First-principles data

compound & symmetry & case & theory & remark & formation energy from the elements [eV atom⁻¹] & lab value \\
\hline
PbSr$_{2}$BaO$_{5}$ & P$\bar{4}$2m & - & MS1 & - & -2.14 & - \\
SnGe$_{4}$S$_{4}$Te & R3m & - & r2SCAN meta-GGA & doubtful: it includes the strain energy of another functional's geometry & -0.14 & - \\
Zn$_{2}$HgMgTe$_{4}$ & I$\bar{4}$ & - & r2SCAN meta-GGA & - & -0.59 & - \\
HgZn3Se2Te2 & R3m & - & r2SCAN meta-GGA & - & -0.53 & - \\
TiSnPtSe6 & P312 & - & vdW-DF3-opt2 & doubtful: it includes the strain energy of another functional's geometry & -0.54 & - \\
Bi$_{2}$Au$_{2}$AgK$_{2}$Fr & C2/m & - & PET-MAD-S 1.6 (machine-learned potential) & - & -0.42 & - \\
CaPb & P4/mmm & - & DFT-LDA & doubtful: it includes the strain energy of another functional's geometry & -0.62 & formation enthalpy -28.6 kcal/mol (298 K) \\
HfScGe$_{4}$ & Amm2 & - & r²SCAN-L & doubtful: it includes the strain energy of another functional's geometry & -0.48 & - \\
Bi$_{2}$InTi$_{5}$ & I4/mcm & - & r2SCAN meta-GGA & - & -0.24 & - \\
MnP-type PtSi & - & - & HSE06 hybrid DFT & - & -0.80 & formation enthalpy -120 kJ/mol (298.15 K) \\
In$_{2}$Au$_{2}$La & I4/mmm & - & OFR2 & doubtful: it includes the strain energy of another functional's geometry & -0.66 & - \\
HfS$_2$Se$_2$Ta & Cm & - & optB88-vdW & - & -1.35 & - \\
K5AuI4 & I4/mmm & - & HSE06 hybrid DFT & - & -1.39 & - \\
Na$_{2}$KH$_{3}$Cl$_{6}$ & C2/m & - & PET-OMAD-S (machine-learned potential) & - & -1.23 & - \\
NbY$_{3}$O$_{7}$ & C222$_{1}$ & - & MACE-MPA-0+D3(BJ) (machine-learned potential) & - & -3.52 & - \\
AgScSrSeTe$_{2}$ & Cmcm & - & vdW-DF3-opt2 & doubtful: it includes the strain energy of another functional's geometry & -1.22 & - \\
ZrHfAg$_{2}$Sc$_{2}$S$_{8}$ & C2/m & - & SCAN & doubtful: it includes the strain energy of another functional's geometry & -1.62 & - \\
Rb2OsO2F4 & C2/m & - & SevenNet-0 (machine-learned potential) & - & -2.05 & - \\
In$_{3}$YLa$_{2}$Se$_{5}$S & P1 & - & HSE06 hybrid DFT & - & -1.52 & - \\
2H-MoSSe & P63mc & sheet, 1 layer & SCAN & doubtful: it includes the strain energy of another functional's geometry & -0.80 & - \\
RuVMoZr$_{3}$Si$_{3}$ & Pm & - & r2SCAN meta-GGA & - & -0.81 & - \\
AlHg$_{2}$AgSe$_{4}$ & I$\bar{4}$2m & - & HSE06 hybrid DFT & - & -0.54 & - \\
Ti$_{3}$Sc$_{5}$As$_{8}$ & Cm & - & PET-MAD-S 1.6 (machine-learned potential) & - & -1.33 & - \\
HfP$_{2}$O$_{6}$F$_{2}$ & P$\bar{3}$m1 & - & rVV10 & - & -2.82 & - \\